DFT results

VIr4Si5 in P3m1 by DFT (r2SCAN) -> density of states within about 0.2 eV of the Fermi level 0.402 states/eV per atom
LaLuCu2Ni2 in P-3m1 by revTPSS -> density of states within about 0.2 eV of the Fermi level 0.613 states/eV per atom
CuHfF6 in R-3 by DFT (r2SCAN) (remark: doubtful) -> density of states within about 0.2 eV of the Fermi level 0.537 states/eV per atom, spin polarisation near the Fermi level -100 %, largest spin moment on one atom 0.819 μB
Mo4Cu3Ni3 in P3m1, cell parameters taken from Mo4Ru3Ni3 by DFT-PBEsol -> density of states within about 0.2 eV of the Fermi level 0.886 states/eV per atom, spin polarisation near the Fermi level -1.54 %, largest spin moment on one atom 0.103 μB
Zr2TaVGe2 in Immm by hybrid DFT (HSE06) -> density of states within about 0.2 eV of the Fermi level 0.339 states/eV per atom
NiIr5 in Cmmm by DFT (r2SCAN) -> density of states within about 0.2 eV of the Fermi level 1.243 states/eV per atom
AcRuCoO6 in P312, -3% isotropic strain within the (10-10) plane by DFT (r2SCAN) -> density of states within about 0.2 eV of the Fermi level 0.361 states/eV per atom, spin polarisation near the Fermi level 99.99 %, largest spin moment on one atom 1.626 μB, energy relative to the unstrained cell 15.77 meV/atom, mean in-plane stress, positive in tension -6.280 GPa
chalcopyrite CuTlTe2, shear strain of +3.38% between the [100] and [001] directions by TM -> density of states within about 0.2 eV of the Fermi level 0.109 states/eV per atom
Ti2PdNi3Al2 in P3m1 by hybrid DFT (HSE06) -> density of states within about 0.2 eV of the Fermi level 0.492 states/eV per atom
Hf3AuN in Pm-3m, -2% isotropic strain within the (110) plane by rev-vdW-DF2 -> density of states within about 0.2 eV of the Fermi level 0.563 states/eV per atom
Ti6Sn2As in P-62m by hybrid DFT (HSE06) -> density of states within about 0.2 eV of the Fermi level 0.335 states/eV per atom
MoSiC2 in P-4m2, under 2.5 GPa pressure by TPSS -> density of states within about 0.2 eV of the Fermi level 0.711 states/eV per atom, mean Fermi velocity 3.759 10⁵ m/s
PdTe2 in P-3m1, +1.5% shear strain between [0001] and [1-100] by r2SCAN+SOC -> density of states within about 0.2 eV of the Fermi level 0.474 states/eV per atom, mean Fermi velocity 5.920 10⁵ m/s, energy relative to the unstrained cell 0.168 meV/atom, shear stress 0.153 GPa
CaCdGa3 in I-4m2 by DFT-PBEsol -> density of states within about 0.2 eV of the Fermi level 0.211 states/eV per atom, shear modulus (Hill average) 32.72 GPa, Young's modulus (Hill average) 82.57 GPa, elastic constant C11 90.86 GPa, elastic constant C12 39.37 GPa, elastic constant C13 33.39 GPa
CsCl-type VRu by DFT (LDA) -> density of states within about 0.2 eV of the Fermi level 1.593 states/eV per atom, mean Fermi velocity 3.133 10⁵ m/s
TiAu4 in I4/m, +1.5% uniaxial strain along [110] by hybrid DFT (HSE06) -> density of states within about 0.2 eV of the Fermi level 0.304 states/eV per atom, energy relative to the unstrained cell 0.885 meV/atom, uniaxial stress, positive in tension 1.149 GPa
In2CaGe in Fm-3m, cell parameters taken from Li2CaGe by hybrid DFT (HSE06) -> density of states within about 0.2 eV of the Fermi level 0.353 states/eV per atom, mean Fermi velocity 10.58 10⁵ m/s, elastic constant C11 110.0 GPa, elastic constant C12 180.2 GPa, elastic constant C44 57.91 GPa
TaNb4 in C2/m, cell parameters taken from ZrNb4 by hybrid DFT (HSE06) -> density of states within about 0.2 eV of the Fermi level 1.211 states/eV per atom
Hf2C in P-3m1, on the lattice of Nb2C by DFT-PBEsol -> density of states within about 0.2 eV of the Fermi level 0.525 states/eV per atom, mean Fermi velocity 3.496 10⁵ m/s
Tl2AgSb in Amm2 by mBEEF -> density of states within about 0.2 eV of the Fermi level 0.315 states/eV per atom, mean Fermi velocity 7.827 10⁵ m/s
RbIn2TiCl6 in R3, -1.5% isotropic strain within the (0001) plane by MS-B86bl -> density of states within about 0.2 eV of the Fermi level 0.492 states/eV per atom, spin polarisation near the Fermi level 100 %, largest spin moment on one atom 0.934 μB
ZrFeRhIn in F-43m by DFT (r2SCAN) -> density of states within about 0.2 eV of the Fermi level 0.183 states/eV per atom, mean Fermi velocity 2.291 10⁵ m/s, shear modulus (Hill average) 94.87 GPa, Young's modulus (Hill average) 241.6 GPa, elastic constant C11 290.4 GPa, elastic constant C12 121.5 GPa
Ge4SiC in P3m1, at 15 GPa by WC -> density of states within about 0.2 eV of the Fermi level 0.194 states/eV per atom
HfZrPt2Pd4 in P4/mmm by rev-vdW-DF2 -> density of states within about 0.2 eV of the Fermi level 0.297 states/eV per atom
Sc2Ru6B in Fm-3m by LAK -> density of states within about 0.2 eV of the Fermi level 1.172 states/eV per atom
LaPt4AuGa2 in R-3m, cell parameters taken from LaPt4CuGa2 by vdW-DF2 -> density of states within about 0.2 eV of the Fermi level 0.507 states/eV per atom
Ag6AlGa3 in Cm by DFT-PBEsol (remark: doubtful) -> density of states within about 0.2 eV of the Fermi level 0.334 states/eV per atom
Rb2UBr6 in Fm-3m, +1.5% isotropic strain within the (001) plane by DFT (r2SCAN) (remark: doubtful) -> density of states within about 0.2 eV of the Fermi level 0.935 states/eV per atom, spin polarisation near the Fermi level 100 %
Cr2Co3Ir3 in Fmmm, +0.75% uniaxial strain along [100] by DFT (r2SCAN) (remark: doubtful) -> density of states within about 0.2 eV of the Fermi level 0.747 states/eV per atom, spin polarisation near the Fermi level -47.67 %, largest spin moment on one atom 2.711 μB
MnTe in I4/m by DFT-PBEsol -> density of states within about 0.2 eV of the Fermi level 0.713 states/eV per atom, spin polarisation near the Fermi level -17.74 %, largest spin moment on one atom 2.651 μB; vs experiment: MnTe (hexagonal NiAs type, P63/mmc): ordered moment 4.8 μB (for Mn, neutron diffraction)
NiCu6Ge in P-6m2 by MS1 -> density of states within about 0.2 eV of the Fermi level 0.352 states/eV per atom
CoCu in P-3m1, under 10 GPa pressure by MVS -> density of states within about 0.2 eV of the Fermi level 0.611 states/eV per atom, spin polarisation near the Fermi level -58.23 %, largest spin moment on one atom 1.807 μB